* Sr$_2$TaVO$_6$ [I4/m, no. 87]: r²SCAN maximum on-site magnetic moment 1.43 Bohr magnetons, saturation magnetisation μ_0M_s 0.00 T, ferromagnetic stabilization energy relative to the lowest competing magnetic order -41 meV per magnetic atom
* PbNi6Mn2Te3O18 [P63/m]: r2SCAN+U maximum on-site magnetic moment 4.21 Bohr magnetons, saturation magnetisation μ_0M_s 0.00 T, ferromagnetic stabilization energy relative to the lowest competing magnetic order -17 meV per magnetic atom
* Mn$_2$Fe$_3$Al$_4$ [P$\bar{3}$m1, no. 164]: r²SCAN maximum on-site magnetic moment 3.30 Bohr magnetons, saturation magnetisation μ_0M_s 1.34 T, modulus of the electron spin polarization P(E$_F$) 30 %, ferromagnetic stabilization energy relative to the lowest competing magnetic order 72 meV per magnetic atom
* Ni2Mn3O8 [C2/m]: HSE maximum on-site magnetic moment 2.58 Bohr magnetons, saturation magnetisation μ_0M_s 0.45 T, ferromagnetic stabilization energy relative to the lowest competing magnetic order -55 meV per magnetic atom
* Sc$_8$FeCu$_2$ [C2/m, no. 12]: r2SCAN+rVV10 maximum on-site magnetic moment 1.06 Bohr magnetons, saturation magnetisation μ_0M_s 0.00 T, modulus of the electron spin polarization P(E$_F$) 0.00 %, ferromagnetic stabilization energy relative to the lowest competing magnetic order -5 meV per magnetic atom
* ilmenite-type manganese metatitanate: r²SCAN maximum on-site magnetic moment 4.05 Bohr magnetons, saturation magnetisation μ_0M_s 0.00 T, ferromagnetic stabilization energy relative to the lowest competing magnetic order -46 meV per magnetic atom; vs lab value: ordered moment 4.55 μB (powder, for Mn, 4.2 K, neutron diffraction)
* Tc$_2$FeCo [F$\bar{4}$3m, no. 216]: r²SCAN maximum on-site magnetic moment 3.25 Bohr magnetons, saturation magnetisation μ_0M_s 1.40 T, modulus of the electron spin polarization P(E$_F$) 22 %, ferromagnetic stabilization energy relative to the lowest competing magnetic order 19 meV per magnetic atom
* CaIrO$_4$ [P2$_1$, no. 4]: r²SCAN maximum on-site magnetic moment 0.82 Bohr magnetons, saturation magnetisation μ_0M_s 0.00 T, modulus of the electron spin polarization P(E$_F$) 0.00 %, ferromagnetic stabilization energy relative to the lowest competing magnetic order -55 meV per magnetic atom
* Li3Pu2Rh4 [P-3m1]: r²SCAN maximum on-site magnetic moment 4.33 Bohr magnetons, saturation magnetisation μ_0M_s 0.73 T, modulus of the electron spin polarization P(E$_F$) 93 %, ferromagnetic stabilization energy relative to the lowest competing magnetic order 13 meV per magnetic atom
* Mn16MoSi15O48 [P1]: r2SCAN+U maximum on-site magnetic moment 4.24 Bohr magnetons, saturation magnetisation μ_0M_s 0.10 T, ferromagnetic stabilization energy relative to the lowest competing magnetic order -19 meV per magnetic atom
* Ti2IrAl3 [P63/mmc]: r²SCAN maximum on-site magnetic moment 0.91 Bohr magnetons, saturation magnetisation μ_0M_s 0.29 T, modulus of the electron spin polarization P(E$_F$) 30 %, ferromagnetic stabilization energy relative to the lowest competing magnetic order 24 meV per magnetic atom
* GdTaRu2 [P4/mmm]: r²SCAN maximum on-site magnetic moment 7.11 Bohr magnetons, saturation magnetisation μ_0M_s 1.14 T, modulus of the electron spin polarization P(E$_F$) 26 %, ferromagnetic stabilization energy relative to the lowest competing magnetic order 12 meV per magnetic atom
* Ba7Cu24CoO32 [Fmm2]: r2SCAN+U maximum on-site magnetic moment 2.57 Bohr magnetons, saturation magnetisation μ_0M_s 0.00 T
* Pr$_7$P$_5$Te [Cmcm, no. 63]: r²SCAN (remark: 4f moments left out; the magnetic order is undecided) maximum on-site magnetic moment 0.07 Bohr magnetons, saturation magnetisation μ_0M_s 0.02 T, modulus of the electron spin polarization P(E$_F$) 7 %
* Mn$_5$Al$_2$Si [I4/mmm, no. 139]: r²SCAN maximum on-site magnetic moment 3.54 Bohr magnetons, saturation magnetisation μ_0M_s 0.00 T, modulus of the electron spin polarization P(E$_F$) 0.00 %, ferromagnetic stabilization energy relative to the lowest competing magnetic order -90 meV per magnetic atom
* Sc$_2$NbNi$_9$ [P4/mmm, no. 123]: r²SCAN (remark: the magnetic order is undecided) maximum on-site magnetic moment 0.12 Bohr magnetons, saturation magnetisation μ_0M_s 0.02 T, modulus of the electron spin polarization P(E$_F$) 47 %
* Ba$_7$Ca$_2$Mn$_3$Nb$_2$O$_{20}$ [R$\bar{3}$m, no. 166]: r2SCAN+U maximum on-site magnetic moment 2.57 Bohr magnetons, saturation magnetisation μ_0M_s 0.00 T, ferromagnetic stabilization energy relative to the lowest competing magnetic order -17 meV per magnetic atom
* TiMnGa$_2$ [P4/mmm, no. 123]: r²SCAN maximum on-site magnetic moment 3.55 Bohr magnetons, saturation magnetisation μ_0M_s 0.59 T, modulus of the electron spin polarization P(E$_F$) 15 %, ferromagnetic stabilization energy relative to the lowest competing magnetic order 46 meV per magnetic atom
* NiIn31Sn16Se16 [P2]: r2SCAN+rVV10 (remark: the magnetic order is undecided) maximum on-site magnetic moment 0.79 Bohr magnetons, saturation magnetisation μ_0M_s 0.00 T, ferromagnetic stabilization energy relative to the lowest competing magnetic order -2 meV per magnetic atom
* dicobalt silicate [Pnma, no. 62]: r²SCAN (remark: the magnetic order is undecided) maximum on-site magnetic moment 2.58 Bohr magnetons, saturation magnetisation μ_0M_s 0.00 T, ferromagnetic stabilization energy relative to the lowest competing magnetic order -22 meV per magnetic atom; vs lab value: ordered moment 3.3 μB (orthorhombic, for Co, 4.2 K)
* BaMn$_2$Ru$_4$O$_{11}$ [C2/c, no. 15]: r²SCAN maximum on-site magnetic moment 3.52 Bohr magnetons, saturation magnetisation μ_0M_s 0.11 T, modulus of the electron spin polarization P(E$_F$) 100 %, ferromagnetic stabilization energy relative to the lowest competing magnetic order -108 meV per magnetic atom
* FeCr8Mo7F48 [R-3]: r2SCAN+U maximum on-site magnetic moment 4.11 Bohr magnetons, saturation magnetisation μ_0M_s 0.03 T, ferromagnetic stabilization energy relative to the lowest competing magnetic order -11 meV per magnetic atom
* Mn$_2$Ge$_3$O$_8$ [C2/m, no. 12]: HSE maximum on-site magnetic moment 4.19 Bohr magnetons, saturation magnetisation μ_0M_s 0.00 T, ferromagnetic stabilization energy relative to the lowest competing magnetic order -3 meV per magnetic atom
* Sc$_5$Sn$_2$Bi$_2$ [Cmce, no. 64]: r2SCAN+rVV10 maximum on-site magnetic moment 0.15 Bohr magnetons, saturation magnetisation μ_0M_s 0.06 T, modulus of the electron spin polarization P(E$_F$) 68 %, ferromagnetic stabilization energy relative to the lowest competing magnetic order 5 meV per magnetic atom